Experimentally, unstrained USb2 (P4/nmm) has a volume of 26.59 Å³/atom (diffraction). DFT-PBEsol gives USb₂ (uranium antimonide) (P4/nmm, tetragonal) (+1% uniaxial strain along [110]) a cell volume per atom of 25.8 Å3/atom.
DFT-r2SCAN predicts that GeTe2 (P41212) has a directionally averaged hole effective mass (harmonic mean) of 0.388 m_e.
DFT-HSE06 gives Fr2HfH6 (P-3m1) a cell volume per atom of 21.2 Å3/atom.
AM05 gives intermetallic CrPd₅Cu₂ (I4/mmm, tetragonal) (remark: not the ground state) an electronic density of states near the Fermi level (within about 0.2 eV) of 1.119 states/eV per atom, a near-E_F spin polarization of 44.48 % and a largest local magnetic moment (spin contribution) of 2.825 μ_B.
DFT-r2SCAN predicts that CaAu₄Sb₂ (calcium gold antimonide) (R-3m, rhombohedral) has a calculated band gap E_g of 0.00 eV.
SevenNet-l3i5 (machine-learned potential) predicts that intermetallic Ni₃Ag₆Sn₂Bi (P3m1, trigonal) (remark: without LO-TO splitting) has a maximum zone-center phonon frequency (no LO-TO splitting) of 234 cm⁻¹.
SevenNet-0 (machine-learned potential) gives Rb4TlH5 (R-3m) a cell volume per atom of 25.7 Å3/atom.
DFT-r2SCAN predicts that intermetallic Hf₄Mn₂Fe₃Co₃ (C2/m, monoclinic) (remark: doubtful: it includes the strain energy of another functional's geometry) has a total-energy difference E − E(ordered P-1) of -0.359 meV per atom.